Mg2Hg2SeTe3 [Pm] was studied in PET-OMAD-S (machine-learned potential), where its GH equals 10.75 GPa and its Young's modulus E in the Hill approximation equals 29.49 GPa. Within PET-OMat-S (machine-learned potential), zinc-blende SiGe [F-43m] is found to have a GH of 53.19 GPa, a Young's modulus E in the Hill approximation of 128.2 GPa, an elastic stiffness coefficient c11 of 125.0 GPa, an elastic stiffness coefficient c12 of 46.08 GPa, an elastic stiffness coefficient c44 of 64.97 GPa and a polycrystalline Poisson's ratio ν (Hill average) of 0.205. Ge2TeSe [Pm] was studied in DFT (LDA), where its GH equals 31.50 GPa, its Young's modulus E in the Hill approximation equals 77.31 GPa, its mixing energy relative to GeTe and GeSe in the R3m structure equals 26.34 meV per atom, its polycrystalline Poisson's ratio ν (Hill average) equals 0.227, its longitudinal acoustic velocity (polycrystalline average) equals 3.828 km s⁻¹ and its transverse sound velocity vt of the polycrystalline aggregate equals 2.274 km s⁻¹. Within PET-OMat-S (machine-learned potential), Ba2MoWO8 [I-4] is found to have a GH of 22.79 GPa, a Young's modulus E in the Hill approximation of 60.00 GPa, a highest Γ-point phonon frequency of the simulation cell of 872.7 1/cm, a mixing energy relative to BaWO4 and BaMoO4 in the I41/a structure of 0.637 meV per atom, a polycrystalline Poisson's ratio ν (Hill average) of 0.317 and a longitudinal acoustic velocity (polycrystalline average) of 3.973 km s⁻¹. Within PET-OMat-S (machine-learned potential), B3N2P [P3m1] is found to have a GH of 194.1 GPa, a Young's modulus E in the Hill approximation of 462.3 GPa, an elastic stiffness coefficient c11 of 458.2 GPa, an elastic stiffness coefficient c12 of 110.0 GPa, an elastic stiffness coefficient c13 of 118.1 GPa and an elastic stiffness coefficient c33 of 664.1 GPa. AlIn2GaN4 [Pm] was studied in DFT-PBE, where its GH equals 72.09 GPa, its Young's modulus E in the Hill approximation equals 185.4 GPa, its mixing energy relative to In3GaN4 and Al3GaN4 in the Pm structure equals 74.14 meV per atom, its polycrystalline Poisson's ratio ν (Hill average) equals 0.286, its theoretical Vickers hardness (Hv, empirical model) equals 10.89 GPa and its longitudinal acoustic velocity (polycrystalline average) equals 6.415 km s⁻¹. Within PBE+U, MoWO6 [Amm2] is found to have a GH of 55.16 GPa, a Young's modulus E in the Hill approximation of 143.3 GPa, a polycrystalline Poisson's ratio ν (Hill average) of 0.299, a longitudinal acoustic velocity (polycrystalline average) of 5.966 km s⁻¹, a transverse sound velocity vt of the polycrystalline aggregate of 3.197 km s⁻¹ and a Debye temperature from elastic constants of 436.4 K. Y3InGa3AlN8 [Pm] was studied in PET-MAD-S 1.6+D3(BJ) (machine-learned potential), where its GH equals 46.51 GPa, its Young's modulus E in the Hill approximation equals 125.9 GPa, its highest Γ-point phonon frequency of the simulation cell equals 805.7 1/cm, its mixing energy relative to In4Ga3AlN8 and Y4Ga3AlN8 in the Pm structure equals 0.444 meV per atom, its polycrystalline Poisson's ratio ν (Hill average) equals 0.354 and its longitudinal acoustic velocity (polycrystalline average) equals 6.178 km s⁻¹. Y4Ni3PtSb4 [P-43m] was studied in DFT-PBE, where its GH equals 52.43 GPa, its Young's modulus E in the Hill approximation equals 132.2 GPa, its highest Γ-point phonon frequency of the simulation cell equals 206.7 1/cm, its mixing energy relative to YNiSb and YPtSb in the F-43m structure equals 9.540 meV per atom, its polycrystalline Poisson's ratio ν (Hill average) equals 0.261 and its longitudinal acoustic velocity (polycrystalline average) equals 4.627 km s⁻¹. HfZr2MoC4 [Cm] was studied in PET-OMAD-S (machine-learned potential), where its GH equals 155.3 GPa and its Young's modulus E in the Hill approximation equals 383.9 GPa. TaNb2P3 [Cc] was studied in PET-OMAD-S (machine-learned potential), where its GH equals 98.47 GPa and its Young's modulus E in the Hill approximation equals 250.9 GPa. Ta2AsP [Imm2] was studied in MACE-MPA-0 (machine-learned potential), where its GH equals 122.0 GPa and its Young's modulus E in the Hill approximation equals 304.5 GPa. Within PET-OMat-S (machine-learned potential), B2NP [R3m] is found to have a GH of 186.5 GPa, a Young's modulus E in the Hill approximation of 434.5 GPa, an elastic stiffness coefficient c11 of 431.1 GPa, an elastic stiffness coefficient c12 of 83.31 GPa, an elastic stiffness coefficient c13 of 87.01 GPa and an elastic stiffness coefficient c33 of 587.6 GPa. MnFeGe4 [I422] was studied in MACE-MPA-0 (machine-learned potential), where its GH equals 47.85 GPa, its Young's modulus E in the Hill approximation equals 121.9 GPa, its elastic stiffness coefficient c11 equals 170.0 GPa, its elastic stiffness coefficient c12 equals 43.40 GPa, its elastic stiffness coefficient c13 equals 53.30 GPa and its elastic stiffness coefficient c33 equals 168.1 GPa. iron palladium [R-3m] was studied in MACE-MPA-0 (machine-learned potential), where its GH equals 64.11 GPa, its Young's modulus E in the Hill approximation equals 170.1 GPa, its elastic stiffness coefficient c11 equals 271.0 GPa, its elastic stiffness coefficient c12 equals 120.7 GPa, its elastic stiffness coefficient c13 equals 91.56 GPa and its elastic stiffness coefficient c33 equals 323.3 GPa. gallium antimonide was studied in DFT-PBEsol, where its GH equals 30.45 GPa, its Young's modulus E in the Hill approximation equals 76.18 GPa, its elastic stiffness coefficient c11 equals 79.54 GPa, its elastic stiffness coefficient c12 equals 36.66 GPa, its elastic stiffness coefficient c44 equals 38.52 GPa and its polycrystalline Poisson's ratio ν (Hill average) equals 0.251. In the lab, it shows a shear modulus of 34.2 GPa (isotropic average of measured elastic constants), a Young's modulus of 85 GPa (polycrystal, 298 K), a C11 of 88.39 GPa (298 K, ultrasonic wave velocities), a C12 of 40.3 GPa (cubic), a C44 of 43.3 GPa (single crystal, 298 K, adiabatic) and a Poisson's ratio of 0.3 (sphalerite).